DFT results

DFT-r2SCAN gives Na<sub>5</sub>BiO<sub>4</sub> (Cm, #8) a net magnetic moment of 0.0 μB/atom. DFT-HSE06 predicts that La2SeS2 (Pnma) has a formation energy of -2.4 eV/atom. r²SCAN+rVV10 predicts that IrSBr (Pmmn, #59) has a density of 7.67 g/cm³, an energy above competing phases of 25 meV/atom and a cohesive energy of 4.49 eV/atom. DFT-r2SCAN gives hafnium indium carbide MAX phase (P6<sub>3</sub>/mmc, #194) a bulk modulus of 139 GPa. DFT-r2SCAN gives RaBiO<sub>3</sub> (Imma, #74) a net magnetic moment of 0.0 μB/atom. r²SCAN+U gives CsMnVO<sub>4</sub> (I-4, #82) a formation energy of -2.3 eV/atom. DFT-r2SCAN gives TbAuIn (P63mc) a volume of 23 Å³/atom. In the lab, TbAuIn (P-62m) shows a volume of 22.49 Å³/atom (diffraction). DD-r²SCANH with spin-orbit coupling gives LiLuMo<sub>2</sub>O<sub>8</sub> (I-4, #82) a calculated band gap of 5.5 eV. In experiments on LiLuMo2O8 (scheelite-type, I41/a), the band gap is 3.58 eV. DFT-r2SCAN gives ZrCd2Tl (P4/mmm) a volume of 22 Å³/atom. DFT-PBE gives ErRhIrSi<sub>2</sub> (P4/nmm, #129) (remark: 4f moments left out) a net magnetic moment of 0.0 μB/atom. DFT-HSE06 gives Rb3K2I5 (C2/m) a calculated least direct gap of 4.63 eV. DFT-r2SCAN predicts that LiTaSe<sub>2</sub> (P-6m2, #187) has a net magnetic moment of 0.0 μB/atom. GW (G0W0@r²SCAN) predicts that K<sub>2</sub>AuP (Cmcm, #63) has a calculated band gap of 1.8 eV. DFT-r2SCAN predicts that ThMn2CoGe (I4mm) has a net magnetic moment of 0.0 μB/atom. r²SCAN+rVV10 predicts that TlNbO<sub>4</sub> (I4<sub>1</sub>md, #109) has a net magnetic moment of 0.0 μB/atom. DFT-r2SCAN gives Ca2FePt3 (P63/mmc) a formation energy of -0.8 eV/atom.